Task: estimate the HSE06 result for nickel stannate (NiSnO3) (R3c, #161) (remark: not the ground state; without LO-TO splitting).
Answer: highest Γ-point phonon frequency 710 cm-1

Task: estimate the GGA-PBEsol result for Ta4Pt (Fmmm) (remark: without LO-TO splitting).
Answer: highest Γ-point phonon frequency 175 cm-1

Task: estimate the GGA-PBEsol result for Cd2Mg5Se7 (R3m, #160) (remark: without LO-TO splitting).
Answer: highest Γ-point phonon frequency 322 cm-1

Task: estimate the GGA-PBEsol result for Ti5Nb (Cmmm, #65) (remark: without LO-TO splitting).
Answer: highest Γ-point phonon frequency 231 cm-1

Q: What does GGA-PBEsol give for Co2Sn3 (P-3m1, #164) (remark: without LO-TO splitting)?
A: The highest Γ-point phonon frequency is 226 cm-1.

Experiment gives Sb2Se3 (Pnma) a highest zone-centre phonon of 213.3 cm⁻¹ (orthorhombic Pbnm, single crystal, Raman spectroscopy).
Task: estimate the r2SCAN+D3(BJ) result for orthorhombic Sb2Se3 (Pnma) (remark: without LO-TO splitting).
Answer: highest Γ-point phonon frequency 232 cm-1

Q: What does HSE06 give for LaPtGe2Al (I4mm, #107) (remark: without LO-TO splitting)?
A: The highest Γ-point phonon frequency is 348 cm-1.

Task: estimate the SevenNet-0 (machine-learned potential) result for PtCu3 (Pm-3m, #221) (+1.2% (001) biaxial strain) (remark: without LO-TO splitting).
Answer: highest Γ-point phonon frequency 214 cm-1